Computed values

epsilon-molybdenum(VI) oxide, substitutional Si on the Mo site (Si(Mo)), 1-in-8 replacement by optB88-vdW (remark: doubtful) → calculated widest gap near the Fermi level 0.818 eV [experiment: MoO3 (Pnma): band gap = 3.1 eV (n-type)]
GaAlTe2 (P-6m2, #187) by LDA → calculated widest gap near the Fermi level 0.473 eV, calculated gap between filled and empty levels 0.473 eV
cubic gallium nitride by r2SCANh → calculated widest gap near the Fermi level 2.890 eV, calculated gap between filled and empty levels 2.890 eV [experiment: band gap = 3.28 eV (zincblende)]
Cd2HgO3 (Cm, #8), neutral Cd vacancy (V(Cd)), 30 atoms per supercell by HSE06 → calculated widest gap near the Fermi level 0.753 eV, calculated gap between filled and empty levels 0.598 eV, net spin moment of the cell 2 μB, largest spin moment on one atom 0.587 μB
K4MnCl6 (Im-3m), I substituting for Cl, 1 in 18 by DD-r2SCANH → calculated widest gap near the Fermi level 6.287 eV, calculated gap between filled and empty levels 6.287 eV, net spin moment of the cell 15 μB, largest spin moment on one atom 4.685 μB
CsBiSe2 (R-3m), Pb substituting for Bi, 1 in 7 by HSE06 → calculated widest gap near the Fermi level 0.946 eV, calculated gap between filled and empty levels 0.505 eV, net spin moment of the cell 1 μB, largest spin moment on one atom 0.130 μB
Ag2In2STe3 (C2, #5), substitutional Se on the S site (Se(S)), 1-in-4 replacement by CAM-B3LYP → calculated widest gap near the Fermi level 3.434 eV, calculated gap between filled and empty levels 3.434 eV
pyrite-type zinc peroxide, B on the Zn site, 1 in 8 by DD-r2SCANH → calculated widest gap near the Fermi level 3.784 eV, calculated gap between filled and empty levels 3.784 eV, net spin moment of the cell 1 μB, largest spin moment on one atom 0.470 μB [experiment: ZnO2 (Pa-3): band gap = 4.6 eV (nanostructure, optical absorption)]
MgCdZn4O6 (Pm, #6), neutral O vacancy (V(O)) (site 6 of 6), 24 atoms per supercell by HISS → calculated widest gap near the Fermi level 2.523 eV, calculated gap between filled and empty levels 2.523 eV
SrSc2TiO6 (Pmn21, #31), substitutional K on the Sr site (K(Sr)), 1-in-4 replacement by HSE06 → calculated widest gap near the Fermi level 2.780 eV, calculated gap between filled and empty levels 2.031 eV, net spin moment of the cell 1 μB, largest spin moment on one atom 0.746 μB
RbCrS2O8 (P-3), N substituting for O (4-fold site), 1 in 24 by LDA (remark: doubtful) → calculated widest gap near the Fermi level 1.417 eV, calculated gap between filled and empty levels 0.000 eV
Ti3SiO8 (P2/m) by HSE06 → calculated widest gap near the Fermi level 3.079 eV, calculated gap between filled and empty levels 3.079 eV